Calculations on AlCa$_{2}$Rh (space group R3m, No. 160) with PET-OMAD-S (machine-learned potential) yield a volume of 28.4 Å³ per atom. Calculations on ordered In$_{0.5}$Ga$_{0.5}$As$_{0.75}$Sb$_{0.25}$ (space group Cm, No. 8) with DFT-r2SCAN yield a volume of 27.2 Å³ per atom. Calculations on Cd$_{2}$S$_{2}$SeTe$_{3}$Zn$_{4}$ (space group C2, No. 5) with DFT-HSE06 yield a volume of 24.0 Å³ per atom. Calculations on CoCuS$_{2}$ (space group R$\bar{3}$m, No. 166) with r2SCAN+rVV10 yield a volume of 15.9 Å³ per atom. With r2SCAN+SOC, we obtain for Au$_{2}$Zr (space group I4/mmm, No. 139) a volume of 18.6 Å³ per atom. Calculations on CGeY$_{3}$ (space group Pm$\bar{3}$m, No. 221) with DFT-r2SCAN yield a volume of 22.2 Å³ per atom. With DFT-HSE06, we obtain for ordered Zr$_{0.25}$Ti$_{0.75}$Pd$_{3}$ (space group P$\bar{3}$m1, No. 164) a volume of 15.0 Å³ per atom. Calculations on GeTaW (space group P$\bar{6}$2m, No. 189) with PET-OMat-S (machine-learned potential) yield a volume of 16.2 Å³ per atom. With DFT-HSE06, we obtain for CsHgBrI2 (space group P21/m) a volume of 51.3 Å³ per atom. With DFT-r2SCAN, we obtain for Co$_{2}$Ga$_{4}$RuY (space group R$\bar{3}$m, No. 166) a volume of 15.3 Å³ per atom. With SOGGA, we obtain for CsK2CdF5 (space group Immm, no. 71) a volume of 19.3 Å³ per atom. Calculations on Ag$_{6}$Ca$_{3}$SiSn$_{5}$ (space group Fmm2, No. 42) with DFT-PBEsol yield a volume of 23.0 Å³ per atom. With DFT-PBEsol, we obtain for MgLu2Ge2 (space group P4/mbm) a volume of 20.4 Å³ per atom. Calculations on As$_{2}$HfNi$_{2}$ (space group P$\bar{3}$m1, No. 164) with r2SCAN+rVV10 yield a volume of 15.7 Å³ per atom. With rev-vdW-DF2, we obtain for SSeSn (space group P6$_{3}$mc, No. 186) a volume of 24.8 Å³ per atom. Calculations on MgAg3Zn3 (space group P63/m) with DFT-PBEsol yield a volume of 15.6 Å³ per atom. Calculations on O$_{2}$S$_{3}$SeTe$_{2}$Zn$_{8}$ (space group Pmm2, No. 25) with MACE-MPA-0 (machine-learned potential) yield a volume of 20.2 Å³ per atom. Calculations on AuBa$_{2}$Si (space group R3m, No. 160) with DFT-r2SCAN yield a volume of 39.6 Å³ per atom. Calculations on LuN$_{3}$W (space group R3c, No. 161) with DFT-PBEsol yield a volume of 11.8 Å³ per atom. Calculations on Ag$_{2}$Se (silver(I) selenide) (space group Pnma, No. 62) with DFT-PBEsol yield a volume of 19.4 Å³ per atom. In experiments on Ag2Se (P212121), the volume is 19.86 Å³/atom (290 K, diffraction). With DFT-HSE06, we obtain for Au$_{2}$BaSe$_{4}$Sn (space group I222, No. 23) a volume of 30.2 Å³ per atom. Calculations on Ge$_{8}$MoTi$_{2}$Zr (space group C222, No. 21) with vdW-DF3-opt1 yield a volume of 16.1 Å³ per atom. Calculations on CuRu$_{3}$Ti$_{4}$ (space group Fmmm, No. 69) with PET-OMat-S (machine-learned potential) yield a volume of 14.6 Å³ per atom. With PET-OMAD-S+D3(BJ) (machine-learned potential), we obtain for Ga$_{2}$InTe$_{3}$ (space group C2/m, No. 12) a volume of 29.0 Å³ per atom. Calculations on ordered Mo$_{1.5}$W$_{1.5}$Ir$_{2}$Ni (space group Imm2, No. 44) with MACE-MPA-0 (machine-learned potential) yield a volume of 14.4 Å³ per atom. Calculations on Ti5Te4 (space group I4/m) with DFT-r2SCAN yield a volume of 21.7 Å³ per atom. Experimentally, it has a volume of 21.65 Å³/atom (diffraction). With DFT-PBEsol, we obtain for Nb$_{5}$Te$_{4}$ (space group I4/m, No. 87) a volume of 21.3 Å³ per atom. When Nb5Te4 (I4/m) is measured, the volume is 21.63 Å³/atom (diffraction). Calculations on AgAu$_{4}$Ga (space group P2/m, No. 10) with DFT-HSE06 yield a volume of 17.3 Å³ per atom. With MACE-MPA-0 (machine-learned potential), we obtain for CoAsS (space group P213) a volume of 14.7 Å³ per atom. When CoAsS (Pca21) is measured, the volume is 14.51 Å³/atom (diffraction). Calculations on AsNiTi$_{2}$ (space group P2$_{1}$/m, No. 11) with DFT-PBEsol yield a volume of 14.5 Å³ per atom. With DFT-PBEsol, we obtain for As$_{3}$B$_{2}$In$_{2}$P (space group Cm, No. 8) a volume of 19.3 Å³ per atom. Calculations on MAX-phase CGaTi$_{2}$ with DFT-PBEsol yield a volume of 13.3 Å³ per atom.